DFT results

In2Gd (P6/mmm) | MACE-MPA-0 (machine-learned potential) | volume 26.3 Å³ per atom
ZrCo5 (F-43m), -3.6% uniaxial strain along [111] | DFT-r2SCAN | volume 12.5 Å³ per atom
B7N3As2Sb2 (R3m) | GFN1-xTB (tight binding) | volume 11.2 Å³ per atom
Al3Rh2 (P-3m1) | DFT-r2SCAN | volume 15.3 Å³ per atom
PtZrGe (Pnma) | DFT-HSE06 | volume 17.0 Å³ per atom; vs measured: volume = 16.91 Å³/atom (295 K, diffraction)
SnPb3SeTe2S (Pmm2), +1.6% biaxial strain parallel to (001) | DFT-r2SCAN | volume 31.7 Å³ per atom
PdNb5TiTa (Immm), -1.2% uniaxial strain parallel to [100] | DFT-PBEsol | volume 16.8 Å³ per atom
Hg2MgTe3 (P-3m1) | BLYP | volume 30.0 Å³ per atom
TlRhNbLi (F-43m) | MACE-MPA-0 (machine-learned potential) | volume 16.3 Å³ per atom
GaIn5Sb6 (C222), +1% biaxial strain parallel to (010) | MACE-MPA-0 (machine-learned potential) | volume 35.2 Å³ per atom
MgCu2WN4 (I-42m) | WC | volume 12.0 Å³ per atom
Al6Sr4O12S (I-43m) | DFT-PBEsol | volume 17.3 Å³ per atom
C22H24S2 (P-1), at 2 GPa | MACE-MPA-0+D3(BJ) (machine-learned potential) | volume 8.8 Å³ per atom; vs measured: C22H24S2 (P-1) at ambient pressure: volume = 9.79 Å³/atom (300 K, diffraction)
NbHf2B6 (P6/mmm) | SCAN | volume 9.6 Å³ per atom
V2SrBa2O8 (R-3m) | DFT-PBEsol | volume 15.1 Å³ per atom
ytterbium oxysulfide (P-3m1) | r2SCAN+rVV10 | volume 15.2 Å³ per atom